First-principles data

Mg2NbN3 [C2/m] by DFT-HSE06 -> volume 10 Å³/atom
Cu2BeGeSe4 [I-42m] by DFT-r2SCAN -> volume 20 Å³/atom
Y7ScTa24N48 [Cm, #8] by r2SCANh -> volume 11 Å³/atom
full-Heusler Ni2TiSn by r2SCAN+rVV10 -> volume 14 Å³/atom; vs experiment: volume 14.11 Å³/atom (diffraction)
Sr2AsBr [R-3m, #166] by r2SCANh -> volume 33 Å³/atom
V3GaN [Cmcm, #63], without spin polarization by DFT-r2SCAN -> volume 12 Å³/atom
Ti4CoN2 [Cmcm, #63] by r2SCAN+rVV10 -> volume 12 Å³/atom
CeNb2N4 [Pnma, #62] by DFT-r2SCAN -> volume 12 Å³/atom